We ran PBE on the (112̄0) face of AuCoSi₄ (R3̄m) (film thickness 7.8 Å) and found that its surface energy is 1.01 J/m2.

We ran HSE06@PBE on the (010) face of Sr2PbO4-type cadmium stannate (film thickness 10.0 Å) and found that its electron affinity is 5.15 eV.

We ran PBE on a neutral Ni-on-Ge antisite (8-fold site) in PtNiGeSi (Pm) (32-atom cell, from the pure elements) and found that its defect formation energy is 0.91 eV.

When PdNi (P-3m1) is calculated with PBEsol, the energy of formation is 0.09 eV/atom.

When PtSi₂Zr (Pmc2₁) is calculated with PBEsol, the density of states within about 0.2 eV of the Fermi level is 0.498 states/eV per atom.

We ran r2SCAN on ordered In₀.₂₅Ga₀.₇₅Sb (Amm2) (remark: doubtful: it includes the strain energy of another functional's geometry) and found that its energy of formation is -0.21 eV/atom.

When the (112̄0) face of CGePbSn (R3m) (film thickness 8.1 Å) is calculated with PBE+D3(BJ), the surface energy is 0.80 J/m2.

As measured, NbN (P63/mmc) has a = 2.968, c = 5.549 Å (δ', anti-NiAs type, 298 K). As measured, NbN (phase not stated) has a density of 8470 kg/m³. When delta′-niobium nitride (P6₃/mmc) is calculated with PBE, the lattice constant a is 2.982 Å, the lattice constant c is 5.566 Å, the density is 8.282 g/cm³, the mean distance to the nearest neighbour is 2.214 Å and the shortest distance between two atoms is 2.214 Å.

We ran PBE+D3 on a neutral vacancy on the O sublattice in romarchite (tin monoxide) (simulation box of 32 atoms) and found that its density of states within about 0.4 eV of the Fermi level is 0.047 states/eV per atom.

When the (110) surface of ScVGe4 (F222) (6.5 Å film) is calculated with LDA (remark: doubtful: it includes the strain energy of another functional's geometry), the surface energy is 1.46 J/m2.

We ran PBEsol on a neutral vacancy on the O sublattice (site 4 of 5) in a sheet of niobium pentoxide (simulation box of 28 atoms) (remark: doubtful) and found that its work function is 4.98 eV.

When a neutral Te vacancy (next to 3 Ge and 3 Te) in GeSb2Te4 (R-3m) (28-atom cell, from the pure elements) is calculated with PBE (remark: doubtful: it includes the strain energy of another functional's geometry), the defect formation energy is 0.72 eV.

In experiments on TiO2 (phase not stated), the ionisation energy is 7.3 eV. When the (100) face of bronze-phase titanium dioxide (film thickness 5.9 Å) is calculated with PBE, the ionization energy is 7.85 eV.

When HfO₆SiSn (P2) is calculated with PBEsol, the mean distance from Si to its 4 nearest neighbours is 1.628 Å and the mean distance from Hf to its 4 nearest neighbours is 1.926 Å.

Experimentally, CrCl3 (C2/m) has a band gap of 2.68 eV (film, 1 layer, 4.3 K, scanning tunnelling spectroscopy). When a 2D slab of monoclinic chromium(III) chloride (2 ML) is calculated with SCAN, the calculated band gap is 2.93 eV.

When CdMnO₇V₂ (C2) is calculated with optB86b-vdW (remark: not the ground state), the net moment is 0.45 μB/atom.